Calculated properties

formula, space group, system, functional, remark, result, observed
AgNi6Sb, P-6m2, -, SevenNet-l3i5 (machine-learned potential), without LO-TO splitting, highest zone-center phonon 258 cm-1, -
WAlO4, Cmmm, -3% uniaxial strain along [001], DFT-PBEsol, -, volume 10 Å³/atom, unstrained WAlO4 (C2/m): volume 9.78 Å³/atom (diffraction)
MgSn3, Pm-3m, -, DFT-PBEsol, -, lowest optical phonon at the zone centre (negative if imaginary) 44.27 cm⁻¹, -
MgK2GeSeS3, Cm, -, DFT-PBEsol, -, hole mass (harmonic mean over directions) 0.885 m_e; shear modulus (Hill average) 14.90 GPa; Young's modulus (Hill average) 37.65 GPa; highest zone-centre vibration of the computed cell 381.1 cm⁻¹; energy of mixing from K2MgGeSe4 and K2MgGeS4 in the I-42m structure 3.578 meV/atom; Poisson's ratio (Hill average) 0.264, -
AgLaOSe, P4/nmm, -, DFT-PBEsol, -, bulk modulus 78 GPa, -
Tl2PBi, I-42d, -, DFT-PBEsol, -, lowest optical phonon at the zone centre (negative if imaginary) 11.35 cm⁻¹, -
Co2SiGe2, P-3m1, -, SevenNet-l3i5 (machine-learned potential), without LO-TO splitting, highest zone-center phonon 311 cm-1, -
Nb4Ta2C3, P-3m1, -, DFT-PBEsol, -, volume 14 Å³/atom, -